Computed values

CaC2O4 [Pmna] by GW (G0W0 from r2SCAN) => calculated minimum direct energy gap 7.40 eV, VBM quasiparticle weight Z 0.81, quasiparticle residue at the bottom of the conduction band 0.83
Ba2AlSbS5 [Pnma, No. 62] by DFT-HSE06 => calculated minimum direct energy gap 3.52 eV, calculated Eg (with SOC) 3.27 eV, calculated smallest same-k valence-to-conduction gap with SOC 3.45 eV [measured: band gap 2.57 eV (powder, 295 K, diffuse reflectance)]
Cs2Y2US6 [C2/m, No. 12] by DFT-HSE06 => calculated minimum direct energy gap 2.84 eV
Na3TlF6 [R-3] by DFT-HSE06 => calculated minimum direct energy gap 5.64 eV, calculated Eg (with SOC) 5.57 eV, calculated smallest same-k valence-to-conduction gap with SOC 5.61 eV
Cs3RbNp2Se6 [C2/m, No. 12] by r2SCAN+rVV10 => calculated minimum direct energy gap 0.90 eV, calculated Eg (with SOC) 0.75 eV
RbCoNp2S4 [Cmcm, No. 63] by DFT-HSE06 => calculated minimum direct energy gap 0.14 eV
K2ScHBr6 [P-1, No. 2] by r2SCAN+rVV10 => calculated minimum direct energy gap 3.56 eV
Cs2ScPu3O12 [R-3m, No. 166] by DFT-r2SCAN => calculated minimum direct energy gap 0.90 eV, calculated Eg (with SOC) 0.69 eV
Cs2RbCa2Cl7 [I4/mmm] by DFT-HSE06 => calculated minimum direct energy gap 6.67 eV, calculated Eg (with SOC) 6.48 eV
Sr3FeN3 [Cmcm, No. 63] by DFT-HSE06 => calculated minimum direct energy gap 1.36 eV
Li3AgCl4 [Pmn2_1, No. 31] by DFT-HSE06 => calculated minimum direct energy gap 5.20 eV, calculated Eg (with SOC) 5.13 eV
RbMgP [P4/nmm, No. 129] by DFT-HSE06 => calculated minimum direct energy gap 2.47 eV, calculated Eg (with SOC) 2.37 eV
LiBePO4 (lithium beryllium phosphate) [I-4, No. 82] by DFT-HSE06 => calculated minimum direct energy gap 9.15 eV, calculated Eg (with SOC) 8.63 eV
BaPbSiS4 [P2_1/m, No. 11] by DFT-HSE06 => calculated minimum direct energy gap 3.47 eV, calculated Eg (with SOC) 2.98 eV, calculated smallest same-k valence-to-conduction gap with SOC 3.01 eV
SiS2-type beryllium bromide by DFT-HSE06 => calculated minimum direct energy gap 6.66 eV, calculated Eg (with SOC) 6.53 eV
Pd3P2Se6S2 [P-3m1, No. 164] by DFT-HSE06 => calculated minimum direct energy gap 2.19 eV, calculated Eg (with SOC) 2.04 eV
AgIn2Po3At [Cm] by r2SCAN+rVV10 => calculated minimum direct energy gap 0.11 eV, calculated Eg (with SOC) 0.00 eV
YbPdO3 [Cmcm, No. 63] by DFT-HSE06 => calculated minimum direct energy gap 0.96 eV
half-Heusler TiRhSb by DFT-HSE06 => calculated minimum direct energy gap 2.39 eV, calculated Eg (with SOC) 1.43 eV, calculated smallest same-k valence-to-conduction gap with SOC 2.36 eV
Eu2(C2O4)(HPO3)2·4H2O [P-1, No. 2] by DFT-HSE06 => calculated minimum direct energy gap 3.29 eV
Rb2CaEuP2 [P-4m2, No. 115] by DFT-HSE06 => calculated minimum direct energy gap 1.57 eV
SrCa2GeO [P4/mmm, No. 123] by DFT-HSE06 => calculated minimum direct energy gap 0.16 eV, calculated Eg (with SOC) 0.08 eV, calculated smallest same-k valence-to-conduction gap with SOC 0.08 eV
Tl2GeSe3 [P-1, No. 2] by DFT-HSE06 => calculated minimum direct energy gap 1.78 eV, calculated Eg (with SOC) 1.54 eV, calculated smallest same-k valence-to-conduction gap with SOC 1.68 eV [measured: band gap 1.7 eV (triclinic)]
Rb2VF5 [P4/mmm, No. 123] by DFT-HSE06 => calculated minimum direct energy gap 3.79 eV
Li7Cu2N3 [R-3m, No. 166] by DFT-HSE06 => calculated minimum direct energy gap 1.69 eV, calculated Eg (with SOC) 1.05 eV
Ca2RuP4 [P2_1/c, No. 14] by DFT-r2SCAN => calculated minimum direct energy gap 0.54 eV
TlYIn2Cl6 [P2_1/c, No. 14] by r2SCAN+rVV10 => calculated minimum direct energy gap 3.28 eV, calculated Eg (with SOC) 2.98 eV
RbK2PuO5 [Immm, No. 71] by DFT-HSE06 => calculated minimum direct energy gap 3.29 eV
KMg2FeAlSi3O12 [P1] by DFT-HSE06 => calculated minimum direct energy gap 3.02 eV
Rb2FeSbF6 [I4/mmm] by DFT-HSE06 => calculated minimum direct energy gap 2.10 eV, calculated Eg (with SOC) 2.06 eV
Cs4HSeCl [I4mm, No. 107] by DFT-HSE06 => calculated minimum direct energy gap 3.01 eV, calculated Eg (with SOC) 2.87 eV
maricite sodium cobalt phosphate by DFT-HSE06 => calculated minimum direct energy gap 4.96 eV